Simulation summary

At the HSE12s level, a (110) film of TiIrO4 (about 9 Å thick ({100} on the underlying tetragonal axes), with S for the outermost O) shows a calculated energy gap of 0.00 eV.
According to HISS, the (11-20) surface plane of HgZn<sub>3</sub>Se<sub>4</sub> (P3m1) (t<sub>film</sub> = 10.1 Å) has a calculated lowest direct band-gap energy E<sub>dir</sub> of 2.482 eV.
At the HSE06 level, the (11-20) surface of CoCu2Al (R3m) (5.2 Å film) shows an average DOS within approximately ±0.2 eV of the Fermi level of 0.283 states/eV per atom, an electron spin polarization in an energy window around E<sub>F</sub> of -5.44 % and a maximum local spin moment of 1.988 μ_B.
According to MACE-MPA-0 (machine-learned potential), Sb at the Sn position (Sb<sub>Sn</sub>) in hexagonal Ni<sub>3</sub>Sn (1 out of 6) has a ΔE<sub>sub</sub> of 0.12 eV.
According to PBEsol, a neutral K vacancy (V<sub>K</sub>) in K<sub>3</sub>TeH (Pm-3m) (40 atoms per supercell, pure elements as reference) (remark: doubtful) has an energy of formation of 2.43 eV.
At the PBEsol level, the (110) surface plane of Hf<sub>4</sub>C<sub>3</sub>N (P4/mmm) (t<sub>film</sub> = 9.2 Å) shows a surface energy per unit area of 1.85 J m⁻².
At the r2SCAN+D3(BJ) level, a neutral N vacancy (V<sub>N</sub>) in Sc<sub>4</sub>CN (P2/m) (24 atoms per supercell, pure elements as reference) shows an energy of formation of 4.94 eV.
At the r²SCAN level, ceria (CeO2) (Fm-3m) shows a mean atomic volume of 13.4 Å³ per atom. Experiment gives it a volume of 13.19 Å³/atom (295 K, diffraction).
At the MACE-MPA-0 (machine-learned potential) level, the (11-20) surface of UPt (R-3m) (5.7 Å film) shows a surface energy per unit area of 1.49 J m⁻².
According to r²SCAN, Cu at the Pt position (Cu<sub>Pt</sub>) (4-fold site) in Y<sub>2</sub>Pt<sub>3</sub>PdGe<sub>4</sub> (C222) (1 out of 9) has a unit-cell parameter a of 5.984 Å, a unit-cell parameter b of 6.003 Å, a c of 10.18 Å, a mean dopant–neighbour distance over the 4 closest atoms of 2.462 Å and a lattice volume change on a per-atom basis of -0.619 %.
According to SCAN+rVV10, In at the Ge position (In<sub>Ge</sub>) in GeSb<sub>4</sub>Se<sub>4</sub> (P-3m1) (1 out of 4) has a ΔE<sub>sub</sub> of -0.61 eV.
According to r2SCAN+SOC, the (110) surface plane of B2 RhZn (t<sub>film</sub> = 10.5 Å) (remark: doubtful: the k-mesh, or the interpolation on it, may be too coarse) has an average DOS within approximately ±0.2 eV of the Fermi level of 0.736 states/eV per atom.
According to SevenNet-0 (machine-learned potential), Ca4MgNbO6 (C2/m) has a mean atomic volume of 12.7 Å³ per atom.
At the PET-OMAD-S (machine-learned potential) level, Sc<sub>2</sub>AgAuAl<sub>2</sub> (P3) shows a Hill shear modulus of 39.52 GPa, a Hill-averaged Young's modulus of 104.5 GPa, a maximum zone-centre phonon frequency ω<sub>max</sub> of the modelled cell of 291.9 1/cm, a ν<sub>VRH</sub> of 0.322, a polycrystalline longitudinal sound velocity of 4.686 km/s and a speed of sound (shear waves, polycrystal) of 2.403 km/s.
At the WC level, the (001) surface of Ti5Mo (P-1) (19.8 Å film) (remark: doubtful: it includes the strain energy of another functional's geometry) shows a surface energy per unit area of 2.06 J m⁻².
According to SevenNet-0 (machine-learned potential), a neutral Ag vacancy (4-fold site) in Ag5InF8 (I-4) (28-atom cell, from the pure elements) has an energy of formation of 0.75 eV.
At the MACE-MPA-0 (machine-learned potential) level, Sc<sub>3</sub>AlSe<sub>4</sub>Te<sub>2</sub> (C2) shows a speed of sound (shear waves, polycrystal) of 2.335 km/s and an elastic Debye temperature θ<sub>D</sub> of 257.0 K.
At the rev-vdW-DF2 level, Sb at the Se position (Sb<sub>Se</sub>) (site 3 of 4) in W<sub>3</sub>VSe<sub>8</sub> (P-6m2) (1 out of 24) shows a ΔE<sub>sub</sub> of 2.09 eV.
According to HISS, RhGaO<sub>4</sub> (I4<sub>1</sub>md) (remark: doubtful) has a calculated energy gap of 0.43 eV.
At the DSH level, Sr<sub>2</sub>ScNbO<sub>6</sub> (C2/m) shows a calculated largest energy gap near the Fermi level of 5.745 eV and a calculated HOMO-LUMO energy gap ΔE<sub>HL</sub> of 5.745 eV.
According to r²SCAN, Bi at the Se position (Bi<sub>Se</sub>) in Zn<sub>3</sub>S<sub>2</sub>Se (P3m1) (1 out of 4) (remark: doubtful: the moment doesn't fit the electron count, so bands are partly filled on this k-mesh) has a total magnetic moment per cell of 0.776 μ_B and a maximum local spin moment of 0.247 μ_B.
According to HSE06, the (101) surface of Y5CuGa4 (P4/mmm) (3.4 Å film) has a work function of 3.46 eV.
According to PBEsol, S substituting for Br (site 2 of 3) in CsRbLi2Br4 (Amm2) (1 in 16) has a total magnetic moment per cell of 1 μ_B and a maximum local spin moment of 0.636 μ_B.
According to rMS-RPBEl, a neutral S interstitial (S<sub>i</sub>) in TaNb<sub>4</sub>Se<sub>2</sub>S<sub>2</sub> (C2/m) (27 atoms/cell) has an average DOS within approximately ±0.4 eV of the Fermi level of 0.483 states/eV per atom.